* ordered Ba0.75Sr0.25Si2 in No. 12, indium substitutional on silicon (In_Si) (site 3 of 4), 1 in every 24 substituted: PBE+D3 density of states within about 0.4 eV of the Fermi level 0.349 states/eV per atom
* Ga3P2As in No. 8, neutral antisite gallium on the arsenic sublattice (Ga_As) (site 2 of 2), pure-element reservoirs, 36-atom supercell: DFT (r2SCAN) (remark: doubtful) formation energy 2.34 eV
* SnCs2Br2I4 in No. 139: revPBE (remark: doubtful: it includes the strain energy of another functional's geometry) formation energy -1.06 eV/atom
* (111) vacancy-ordered double perovskite rubidium hexachloropalladate surface in No. 225, 17.1 Å slab: DFT-PBEsol ionization potential 6.67 eV
* ordered Na0.5Li2.5Sb in No. 156: DFT-PBEsol electron effective mass 0.31 m_e
* ordered Sn0.5Ge0.25Si0.25 in No. 156, bismuth substitutional on tin (Bi_Sn) (next to 4 Ge), 1 in every 16 substituted: DFT (r2SCAN) substitution energy 0.86 eV
* Sc3In2N5 in Immm: DFT-PBEsol electron effective mass 0.29 m_e
* Ga4In2SeS5 in No. 8, two-dimensional crystal, thickness of 2 layers: PBE+D3(BJ) (remark: doubtful) ionization potential 5.81 eV
* (110) zinc-blende boron phosphide surface, 11.3 Å slab: WC ionization potential 5.54 eV
* 2H-MoTe2 in P63/mmc, In substituting for Mo, 25% In: rev-vdW-DF2 lattice constant a 3.543 Å, lattice constant c 14.61 Å, mean distance from the doped site to its 6 nearest neighbours 3.126 Å, change in volume per atom 4.464 %
* SnPb3I8 in P-3m1: PBE+D3(BJ) volume 41.4 Å³/atom
* Al3GaIn2N6 in No. 156, neutral hydrogen in an interstitial position (H_i), pure-element reservoirs, 36-atom supercell: DFT-PBE formation energy 1.51 eV
* ordered Ge0.5Si0.5O2 in No. 20, neutral oxygen vacancy (V_O) (site 2 of 2), 24-atom supercell: DFT-PBE mean outward shift of the defect site's first shell of neighbours -0.287 Å, largest shift of a host atom 0.614 Å
* (11-20) InLiAsCl surface in No. 160, 6.3 Å slab: DFT-PBEsol calculated smallest direct gap 1.065 eV
* Li3PSeS3 in No. 8: DFT (LDA) bulk modulus 37 GPa
* (11-20) ordered Ga0.5Al0.5N surface in No. 156, 6.3 Å slab: PBE+D3(BJ) (remark: doubtful: it includes the strain energy of another functional's geometry) surface energy 2.34 J/m2
* AlIn2PAs2 in No. 8, neutral arsenic vacancy (V_As) (next to 1 Al and 3 In), pure-element reservoirs, 36-atom supercell: optB88-vdW (remark: doubtful: it includes the strain energy of another functional's geometry) formation energy 2.45 eV
* (110) half-Heusler SnAuY surface in No. 216, 7.0 Å slab: DFT-PBE work function 4.06 eV
* ZrTiSe3Te in Pm, sheet, 5 layers: DFT (LDA) (remark: doubtful: differences from other cells or methods may come from unequal k-meshes, smearings or other settings) density of states within about 0.2 eV of the Fermi level 0.278 states/eV per atom
* (100) diiron arsenide surface in No. 129, 8.9 Å slab: DFT-PBE work function 4.57 eV
* AlInAsSb in No. 156, lead substitutional on indium (Pb_In), 1 in every 9 substituted: DFT-PBEsol (remark: doubtful) net spin moment of the cell 0.199 μB, largest spin moment on one atom 0.017 μB
* VTiGe4 in No. 22, neutral titanium vacancy (Vac_Ti), pure-element reservoirs, 36-atom supercell: PET-OMat-S (machine-learned potential) formation energy 2.66 eV
* alpha-GeSe in Pnma, sheet, 3 layers: rev-vdW-DF2 ionization potential 4.72 eV [expt.: GeSe (orthorhombic (GeS-type, Pnma)): ionisation energy 5.47 eV (photoemission)]
* beta-mercury sulfide: r²SCAN0 calculated band gap 1.22 eV [expt.: HgS (F-43m): optical gap 0.54 eV (film, absorption edge from transmission and reflection)]
* (11-20) Ga3PAsSb surface in No. 156, 6.1 Å slab: DFT-PBEsol calculated smallest direct gap 0.309 eV
* (110) chalcopyrite copper indium sulfide surface, 5.8 Å slab: hybrid DFT (HSE06) electron affinity 3.99 eV [expt.: CuInS2 (chalcopyrite, I-42d): electron affinity 4.04 eV]
* (11-20) WTaC surface in No. 156, 9.2 Å slab: DFT-PBEsol density of states within about 0.2 eV of the Fermi level 0.667 states/eV per atom
* ordered Ta0.4Nb0.6C in No. 166, tungsten substitutional on tantalum (W_Ta), 1 in every 8 substituted: DFT (r2SCAN) density of states within about 0.4 eV of the Fermi level 0.337 states/eV per atom
* L11 CuPt in No. 166, neutral copper vacancy (V_Cu), 32-atom supercell: DFT-PBEsol mean outward shift of the defect site's first shell of neighbours -0.019 Å, largest shift of a host atom 0.025 Å
* Au3Li in No. 221: revPBE mean Fermi velocity 8.204 10⁵ m/s
* SnGeSe3S in No. 1: DFT-PBEsol hole mass (harmonic mean over directions) 0.386 m_e, energy of mixing from SnGeS4 and SnGeSe4 in the I-4 structure 1.758 meV/atom
* zinc metastannate in No. 12: SevenNet-0 (machine-learned potential) (remark: without LO-TO splitting) highest zone-center phonon 631 cm-1